Computed values

formula & symmetry & system & lab value & method & remark & maximum zone-center phonon frequency (no LO-TO splitting) [cm⁻¹] \\
\hline
zinc germanium dinitride & R-3m & +1.5% equibiaxial strain in (10-10), other strain components zero & unstrained ZnGeN2 (Pna21): highest zone-centre phonon = 785.9 cm⁻¹ (single crystal, polarized micro-Raman) & PET-OMAD-S (machine-learned potential) & without LO-TO splitting & 593 \\
CrRh3 & Pm-3m & - & - & PBEsol & without LO-TO splitting & 236 \\
zinc-blende gallium(III) antimonide & - & uniaxial ε_[111] = +3%, ε⊥ = 0 & unstrained GaSb (zinc blende, F-43m): highest zone-centre phonon = 225.6 cm⁻¹ (Raman scattering) & LDA & without LO-TO splitting & 223 \\
ScInN2 & P4/mmm & uniaxial [110] strain of -0.5% & - & PET-MAD-S 1.6 (machine-learned potential) & without LO-TO splitting & 516 \\